First-principles data

crystal & symmetry & case & observed & method & remark & theoretical direct band gap [eV] \\
\hline
In2GaP2As & P3m1 & - & - & HSE06+D3(BJ) & - & 1.001 \\
HfZrTi$_2$O$_8$ & Pm, No. 6 & +0.8% biaxial strain in the (001) plane & - & PBEsol & - & 3.343 \\
HgSe & P3221 & - & HgSe (F-43m): band gap 0.0 eV (zero-gap material) & GW (G0W0@PBE) & - & 2.054 \\
CdZnSe$_2$ & P3m1, No. 156 & - & CdZnSe2 (alloy, F-43m): band gap 2.1 eV (experimental value quoted from Adachi's 2009 compilation) & B3LYP & - & 1.934 \\
wurtzite aluminium arsenide & P6$_3$mc, No. 186 & - & AlAs (zincblende, F-43m): smallest direct gap 2.95 eV (300 K) & HSE06 & - & 2.546 \\
α-lithia & - & at 6 GPa & - & HSE06@PBE & - & 7.631 \\
GaSbSe$_3$ & - & nanosheet & - & HSE06 & - & 1.648 \\
TiSi$_3$C$_4$ & P3m1, No. 156 & on the lattice of HfSi3C4 & - & PBEsol & - & 1.060 \\
Cs2PdI6 & I4/mmm & - & - & WC & - & 0.757 \\
YSc$_2$N$_3$ & I4/mmm, No. 139 & +0.8% biaxial strain in the (001) plane & - & HSEsol & - & 1.286 \\
Ge$_3$Si$_3$N$_8$ & Pm, No. 6 & +2% biaxial strain in the (100) plane & - & PW91 & - & 2.897 \\
InGa$_3$N$_4$ & P$\bar{4}$m2, No. 115 & +2.4% biaxial strain in the (001) plane & InGa3N4 (alloy, P63mc): band gap 2.55 eV (film, 105 nm, 295 K, optical transmission) & GW (G0W0@PBE) & - & 1.557 \\
SnSi$_5$ & I$\bar{4}$m2, No. 119 & - & - & GW (G0W0@PBE) & - & 0.799 \\
Mg$_3$Y$_2$As$_4$ & P$\bar{4}$3m, No. 215 & - & - & r2SCAN & - & 2.018 \\
Pb$_3$ZrTi$_2$O$_9$ & Pmm2, No. 25 & -1.5% biaxial strain in the (100) plane & - & LDA & - & 2.157 \\
Ba$_3$Al$_2$ZrO$_8$ & Cm, No. 8 & - & - & PBEsol & - & 2.987 \\
Pb$_3$S$_2$Se & I4/mmm, No. 139 & - & - & PBE & - & 0.438 \\
CdHgCl$_2$Br$_2$ & P2$_1$/m, No. 11 & +1.6% uniaxial strain along [010] & - & vdW-DF2 & - & 2.257 \\
InGa$_2$N$_3$ & P6$_3$mc, No. 186 & +1% uniaxial strain along [11-20] & - & LDA & - & 0.585 \\
hexagonal gallium(III) nitride & - & - & band gap 3.45 eV (298 K, direct) & PW91 & - & 1.723 \\
Sr$_2$CaF$_6$ & Immm, No. 71 & at 15 GPa & - & PBE+D4 & - & 8.025 \\
HfSn2S5Se & - & sheet, +2.4% biaxial strain in its plane & - & PBE0@PBE & - & 2.464 \\
Ga$_4$Al$_2$SbPAs$_4$ & C2, No. 5 & -2% biaxial strain in the (001) plane & - & HSE06@PBE & - & 1.302 \\
Sn3GeO4 & Cm & at 2 GPa & - & rev-vdW-DF2 & - & 1.690 \\
CdHgZn$_2$S$_4$ & P3m1, No. 156 & -1% biaxial strain in the (0001) plane & - & PBE & - & 0.655 \\
HgCd2SSe2 & Imm2 & - & - & PBE0@PBE & - & 1.506 \\
Ru$_2$GeSi & P2$_1$, No. 4 & +1.6% uniaxial strain along [010] & unstrained RuSi0.5Ge0.5 (alloy, P213): band gap 0.2 eV (electrical transport) & PBEsol & doubtful: the gap is so narrow that the bands may be crossed or inverted & 0.243 \\
Zn$_4$HfSiO$_8$ & I$\bar{4}$, No. 82 & - & - & PBEsol & - & 2.502 \\
B$_2$S$_2$Te & I4$_1$md, No. 109 & at 4.5 GPa & - & HSE06@PBE & - & 2.693 \\
Ga4Se3S & P3m1 & - & - & r2SCAN+D3(BJ) & - & 1.587 \\
CdZnP$_2$S$_6$ & C2, No. 5 & - & - & HSE06@PBE & - & 3.487 \\
ScAlN$_2$ & P4/mmm, No. 123 & -2% biaxial strain in the (110) plane & - & r2SCANh & - & 1.762 \\